Computed values

Within DFT (PBEsol), rutile O2Sn is found to have a theoretical smallest direct gap of 0.877 eV. Measurements on it find a band gap of 3.5 eV (approximate).
Within DFT (PBEsol), La2PdGa [P4/mmm] is found to have a volume of 25 Å³ per atom.
Within PET-MAD-S 1.6 (machine-learned potential), In2Ir [#189] (remark: without LO-TO splitting) is found to have a top optical phonon of 193 cm⁻¹.
BaBrHO [#156] was studied in DFT (r2SCAN), where its highest zone-centre vibration of the computed cell equals 3735 cm⁻¹.
Within HSE12, Ag4La [#139] is found to have a theoretical band gap of 0.0 eV.
Within TASK, Na2Se4SnZn [#121] is found to have a hole mass (harmonic mean over directions) of 1.490 m_e.
Within DFT (r2SCAN), C4NbTaTi2 [#99] is found to have a volume of 11 Å³ per atom.
OS2SbY [#129] (same cell size and shape as BiSbOS2) was studied in HSE06+D3(BJ), where its theoretical band gap equals 0.2 eV.
Within hybrid DFT (HSE06), PtZn2 [#164] (same cell size and shape as PtAu2) is found to have a theoretical band gap of 0.0 eV.
Within SCAN, Al2BaCaHg2 [#164] is found to have a volume of 26 Å³ per atom.
Within DFT (PBEsol), BeLiP [#194] is found to have a volume of 11 Å³ per atom. When BeLiP (P4/nmm) is measured, the volume is 13.15 Å³/atom (diffraction).
CaSnS3 [R-3c] was studied in DFT (r2SCAN), where its energy of formation equals -1.1 eV per atom.
Within PBEsol0, CaMgPO4F [C2/c] is found to have a theoretical band gap of 8.5 eV.
MgScTa [#107] was studied in DFT (r2SCAN), where its density of states within about 0.2 eV of the Fermi level equals 0.499 states/eV per atom, its mean Fermi velocity equals 2.553 10⁵ m/s, its Drude plasma energy (mean over directions) equals 2.631 eV, its Drude plasma energy (in the basal plane) equals 2.951 eV, its Drude plasma energy (along c) equals 1.832 eV and its resistivity times mean free path, ρλ (mean over directions) equals 24.12 10⁻¹⁶ Ω m².
Within hybrid DFT (HSE06), BaCa2Pb3S6 [#12] is found to have a theoretical smallest direct gap of 2.349 eV.
CaLaS2 [P4/mmm] was studied in DFT (PBEsol), where its energy of formation equals -2.2 eV per atom.